dhcp Al in P63/mmc | DFT (PBEsol) (remark: without LO-TO splitting) | highest zone-center phonon 322 cm⁻¹
titanium(IV) oxide in No. 180 | DFT (PBEsol) (remark: doubtful) | hole mass (harmonic mean over directions) 1.628 m_e; vs experiment: TiO2 (anatase, I41/amd): hole mass = 0.8 m_e
cubic perovskite calcium titanium trioxide, at 8 GPa | DFT (LDA) | computed smallest direct gap 2.295 eV; vs experiment: CaTiO3 (orthorhombic perovskite, Pnma) at ambient pressure: smallest direct gap = 3.5 eV (Gamma-Gamma, approximate)
L21 MnFe₂Al | DFT (LDA) (remark: not the ground state) | volume 10.7 Å³ per atom
YAlO3 in R-3c, +1.5% biaxial strain in the (0001) plane | DFT (PBEsol) | energy relative to the unstrained cell 6.544 meV/atom | mean in-plane stress, positive in tension 7.132 GPa
TiSiC₂ in No. 186, -1.5% biaxial strain in the (0001) plane | DFT (LDA) | electron effective mass 0.33 electron masses
InGaSbAs₃ in No. 156 | DFT (PBE) | lowest optical phonon at the zone centre (negative if imaginary) 43.23 cm⁻¹
Ba₂TiRuO₆ in No. 225, started as Fm-3m | DFT (r2SCAN) (remark: doubtful: it includes the strain energy of another functional's geometry) | formation energy -2.73 eV per atom
zinc-blende InP in F-43m | Vashishta (force field) (remark: without LO-TO splitting) | highest zone-center phonon 320 cm⁻¹; vs experiment: highest zone-centre phonon = 306.9 cm⁻¹ (zinc blende (B3), confocal micro-Raman)
Pb₂SrTi₃O₉ in No. 38 | DFT (r2SCAN) | density 7.076 g/cm³ | mean distance to the nearest neighbour 2.016 Å | lattice constant a 3.912 Å | lattice constant b 16.77 Å | lattice constant c 5.648 Å | mean distance from the Pb site to its 12 nearest neighbours 2.819 Å
CaSrPt₂O₆ in No. 187 | DFT (PBEsol) | computed smallest direct gap 1.867 eV
Fe7Co in Im-3m, -3% uniaxial strain along [110] | MEAM (force field) | energy relative to the unstrained cell 7.048 meV/atom | uniaxial stress, positive in tension -6.112 GPa
In₃ScAl₂N₆ in No. 157, -2.4% uniaxial strain along [11-20] | DFT (PBE) | lowest optical phonon at the zone centre (negative if imaginary) 127.1 cm⁻¹
WC-type tantalum(IV) carbide | DFT (PBEsol) | formation energy -0.24 eV per atom; vs experiment: TaC (cubic face-centered, Fm-3m): formation enthalpy = -34 kcal/mol
Li7SbO6 in R3, +2.4% shear strain between [1-100] and [11-20] | HSE06@PBE | computed band gap 5.50 eV
Sr₂HfZrN₄ in No. 12, +1.5% uniaxial strain along [100] | DFT (PBEsol) | longest distance from Hf to its first shell of neighbours 2.249 Å | mean transverse strain -0.272 %
AuAgIn₃ in No. 5, on the lattice of AuAgSn3 | DFT (PBEsol) (remark: doubtful) | density of states within about 0.2 eV of the Fermi level 0.434 states/eV per atom
AlNbO4 in P-4m2 | MACE-MPA-0+D3(BJ) (machine-learned potential) | lowest optical phonon at the zone centre (negative if imaginary) -49.80 cm⁻¹
InAlNSb in No. 8 | DFT (r2SCAN) | density of states within about 0.2 eV of the Fermi level 0.269 states/eV per atom | mean Fermi velocity 5.299 10⁵ m/s
InGaNAs in No. 160, at 8 GPa | LAK | density of states within about 0.2 eV of the Fermi level 0.056 states/eV per atom
W6Ir5Pt in Pmm2, at 2.5 GPa | DFT (r2SCAN) | volume 14.9 Å³ per atom
NbW₂Mo₃ in No. 12 | PET-MAD-S 1.6 (machine-learned potential) | formation energy -0.03 eV per atom
copper indium oxide in No. 99 | LDA+U | density of states within about 0.2 eV of the Fermi level 0.256 states/eV per atom | mean Fermi velocity 6.086 10⁵ m/s
TaNbC2 in P-6m2 | DFT (LDA) | bulk modulus 310 GPa